Zn7Ir (Fm-3m, #225) was studied in SevenNet-l3i5 (machine-learned potential), where its lowest optical phonon at the zone centre (negative if imaginary) equals 60.68 cm⁻¹.
Within PBEsol, ScRh4In3 (Pmmm) is found to have a density of states within about 0.2 eV of the Fermi level of 0.277 states/eV per atom.
Within HSE06, WTa3O8 (I4/mmm, #139) is found to have a density of states within about 0.4 eV of the Fermi level of 0.631 states/eV per atom.
Within HSE06, MoNa2F6 (P-31m, #162) ((10-10)-plane biaxial strain: -0.75%) is found to have a largest spin moment on one atom of 1.736 μB.
Within HSE06, CuLa2N3 (Immm, #71) ((100)-plane biaxial strain: -1.2%) is found to have a theoretical band gap of 0.0 eV.
Within PBEsol, rock-salt AlN is found to have a hole mass (harmonic mean over directions) of 0.581 m_e.
ordered PbHg0.5Zn0.5S2 (R3m, #160) was studied in MACE-MPA-0 (machine-learned potential) (remark: without LO-TO splitting), where its top optical phonon equals 275 cm-1.
Within HSE06, AlAgMg2S4 (Fmm2, #42) is found to have a volume of 22 Å³/atom.
Bi3CuAuCo (P-3m1, #164) (fixed CoAuCuSn3 cell) was studied in r²SCAN, where its theoretical band gap equals 0.0 eV.
Within PBEsol, CuBa2O3 (Immm, #71) ((001)-plane biaxial strain: +3.6%) is found to have a reflectance at 589 nm of 15.02 %, a refractive index at 589 nm of 2.168, an extinction coefficient at 589 nm of 0.411, a refractive index at 193 nm of 2.186 and an extinction coefficient at 193 nm of 0.817.
Experimentally, C6H4BCl3N2Se (C2/m) has a = 15.302, b = 7.259, c = 10.037 Å (single crystal, single-crystal X-ray diffraction, on the paper's own axes). Within r2SCAN+D3(BJ), C6H4BCl3N2Se (C2/m, #12) (at p = 1.5 GPa) is found to have a lattice constant a of 14.96 Å, a lattice constant b of 6.816 Å, a lattice constant c of 9.789 Å, a density of 2.270 g/cm³, a mean distance to the nearest neighbour of 1.343 Å and a shortest distance from C to its first shell of neighbours of 1.076 Å.
K4AuCuAsP (Cm) was studied in r²SCAN, where its mean electron mass equals 0.37 m_e.
Within LDA (VWN), InCo2Fe (P4/mmm, #123) is found to have a density of states within about 0.2 eV of the Fermi level of 0.573 states/eV per atom, a mean Fermi velocity of 3.200 10⁵ m/s, a spin polarisation near the Fermi level of -19.22 % and a largest spin moment on one atom of 2.807 μB.
Within HSE06, CsSbN2 (Fd-3m, #227) is found to have a lattice constant a of 8.867 Å, a density of 5.386 g/cm³, a mean distance to the nearest neighbour of 2.359 Å, a shortest distance from N to its first shell of neighbours of 1.920 Å and a longest distance from N to its first shell of neighbours of 1.920 Å.
Within r²SCAN, CoRbO6Br (P312, #149) (fixed RbCoO6I cell) is found to have a net moment of 0.1 μB/atom.
SnSc2MgO6 (P-6m2, #187) was studied in r²SCAN, where its volume equals 12 Å³/atom.
Within r²SCAN, V2WHfC4 (C2/m, #12) is found to have a mean distance from the Hf site to its 6 nearest neighbours of 2.238 Å.
Measurements on unstrained Cu3PSe4 (Pmn21) find a band gap of 1.4 eV (powder, 295 K, diffuse reflectance). Cu3PSe4 (Pmn21) (+2% uniaxial strain along [100]) was studied in evGW0@r2SCAN (remark: doubtful: the result may owe much to the strain of another method's geometry), where its theoretical smallest direct gap equals 0.647 eV.
Sn2Hg2SeTe3 (R-3m) (on the lattice of Pb2Hg2SeTe3) was studied in optB88-vdW, where its density of states within about 0.2 eV of the Fermi level equals 0.308 states/eV per atom.
Within r2SCAN+D3(BJ), GaBN2 (P-6m2, #187) (at p = 2 GPa) is found to have a volume of 12 Å³/atom.
Cd3N2 (P-3m1, #164) was studied in r2SCAN+D3(BJ)-ATM, where its volume equals 15 Å³/atom.
Within PET-OMat-S (machine-learned potential), Ru4AgPt3Al8 (I4/mmm) is found to have an energy of formation of -0.8 eV/atom.
Within PET-OMat-S (machine-learned potential), Zn4NbCr (F-43m, #216) is found to have a lowest optical phonon at the zone centre (negative if imaginary) of 81.36 cm⁻¹.
Within PET-OMAD-S (machine-learned potential), NbAuN2 (R-3m, #166) is found to have a shear modulus (Hill average) of 55.96 GPa, a Young's modulus (Hill average) of 153.9 GPa, an elastic constant C11 of 293.4 GPa, an elastic constant C12 of 110.0 GPa, an elastic constant C13 of 154.4 GPa and an elastic constant C33 of 499.0 GPa.
Within SG4, Hg3MgSTe3 (R3m) is found to have a bulk modulus of 42 GPa.
Within B3PW91, Ba6ZrO8 (Fm-3m) (+6.75% shear strain between [110] and [001]) is found to have a theoretical smallest direct gap of 4.312 eV.
Experimentally, VPt3 (Cu3Au type, Pm-3m) has a saturation moment per atom of 0.0253 μB (atomically ordered). VPt3 (P63/mmc) (spins alternating (0001) planes) was studied in TASK, where its net moment equals 0.0 μB/atom.
In experiments on BiBaO3 (C2/m), a = 6.182, b = 6.136, c = 8.663 Å (monoclinic distorted perovskite, ceramic, 300 K, X-ray powder diffraction, on the paper's own axes). In experiments on BiBaO3 (orthorhombic), the density is 7.88 g/cm³. monoclinic BiBaO3 (C2/m, #12) was studied in HSE06, where its lattice constant a equals 10.61 Å, its lattice constant b equals 6.137 Å, its lattice constant c equals 6.185 Å, its density equals 7.968 g/cm³, its mean distance to the nearest neighbour equals 2.246 Å and its β of the conventional cell equals 125.3 °.
Within WC, Bi2S2Se (Immm, #71) is found to have an energy of formation of -0.3 eV/atom.
Within LDA, Cs4RbKP2 (P-6m2) is found to have a theoretical band gap of 0.2 eV.
Within HSE06, Pd6AlSb (Amm2) is found to have a theoretical band gap of 0.0 eV.
Within SevenNet-l3i5 (machine-learned potential), Ag3SCl2 (Immm, #71) (remark: doubtful: it relaxed to a cell whose proportions differ from the given one's by over 8%) is found to have an energy of formation of -0.3 eV/atom.